First-principles data

HSE06 gives a neutral sulfur-on-selenium antisite defect (S_Se) in CdZn₃S₃Se [Cm] (supercell size: 32 atoms) an average outward relaxation of the first-neighbor shell around the defect of -0.076 Å and a maximum change in position of a host atom of 0.100 Å. PBEsol gives ordered Ta₀.₂₅Nb₀.₇₅Fe₃ [Im3̄m] a V/N of 12 Å³/atom. HSE06 gives a ZrCu₂Zn(110) slab [Fm3̄m] (10.8 Å slab) a density of states N(E) averaged over approximately EF ± 0.2 eV of 0.309 states/eV per atom. PBEsol predicts that a Rb₂PdPtO₄(010) slab [Amm2] (12.1 Å slab) has a density of states N(E) averaged over approximately EF ± 0.2 eV of 0.778 states/eV per atom. r²SCAN predicts that Sn3GeSi9C [Cm] has a bulk modulus K of 80 GPa. PET-OMat-S (machine-learned potential) gives TaNb₃AsP₃ [C2] a bulk modulus K of 183 GPa. r²SCAN gives a substitutional zinc impurity at the palladium site (Zn_Pd) in YPdAl₅ [P4/mmm] (1 of 4 replaced) a unit-cell edge length a of 4.307 Å, a c lattice constant of 6.892 Å, an average distance from the dopant site to its 8 nearest neighbors of 2.573 Å and a volume change per atom of 0.335 %. r²SCAN gives a substitutional copper impurity at the ruthenium site (Cu_Ru) in TiTa₃RuCo₇ [R3m] (1 of 4 replaced) (remark: doubtful) a substitution energy E_sub of 0.9 eV. PET-MAD-S 1.6 (machine-learned potential) gives Pd₈Ag [C2/m] a V/N of 15 Å³/atom. SevenNet-0 (machine-learned potential) gives Nb₃WNi₄Ge₄ [Pm] a V/N of 14 Å³/atom. PBEsol predicts that the (10-10) surface of Ta2AlC MAX phase [P63/mmc] (10.6 Å film) has an E_vac − EF of 4.2 eV. PET-OMAD-S (machine-learned potential) gives a substitutional gallium impurity at the zinc site (Ga_Zn) (site 1 of 2) in Ti₁₂AgZn₃ [P4/mmm] (1 of 6 replaced) a substitution energy E_sub of -0.9 eV. PET-OMat-S (machine-learned potential) predicts that a Sc₃PdNi₂(110) slab [P4/mmm] (9.0 Å slab) has a specific surface energy of 1.1 J/m². r2SCAN+D3(BJ) gives Mg₂Si₂P₃As [C2] a theoretical widest gap in the density of states around EF of 1.577 eV and a theoretical highest occupied to lowest unoccupied eigenvalue gap of 1.577 eV. SevenNet-0 (machine-learned potential) gives CoNi₄Al₃ [Cmmm] a Debye temperature (elastic) of 424.1 K. r2SCAN+SOC predicts that a substitutional niobium impurity at the titanium site (Nb_Ti) (3-fold site) in epsilon-TiO (1 of 18 replaced) (remark: doubtful: it includes the strain energy of another functional's geometry) has a substitution energy E_sub of 1.7 eV. HSE12s predicts that Fe₂TlSe₂ [I4/mmm] has a theoretical band-gap energy of 0.0 eV. PBEsol gives half-Heusler ZrCoBi a bulk modulus K of 134 GPa. PBEsol predicts that a BaCdOS(112̄0) slab [P6₃mc] (6.3 Å slab) has an electron affinity (EA) of 2.6 eV. MS0 predicts that a GaAl₄P₂As₃(100) slab [Imm2] (7.9 Å slab) has an electron affinity (EA) of 4.1 eV. HSE06 predicts that an AuAl(100) slab [Pnma] (12.4 Å slab) has an E_vac − EF of 4.3 eV. BLYP gives a Ti₆BP₂(101̄0) slab [P6̄2m] (22.6 Å slab) an E_vac − EF of 2.9 eV. HISS predicts that As substituting for Bi in YBiO3 [C2/c] (1 in 8) has a theoretical widest gap in the density of states around EF of 4.785 eV and a theoretical highest occupied to lowest unoccupied eigenvalue gap of 4.785 eV. Experiment gives YBiO3 (defective fluorite-type cubic, Fm-3m) a smallest direct gap of 3.6 eV (film, spectroscopic ellipsometry and optical transmission). r²SCAN gives a neutral missing tin atom (v_Sn) (5-fold site) in La₂Ir₄AlSn₃ [P4̄m2] (supercell size: 30 atoms) an average outward relaxation of the first-neighbor shell around the defect of -0.282 Å and a maximum change in position of a host atom of 0.366 Å.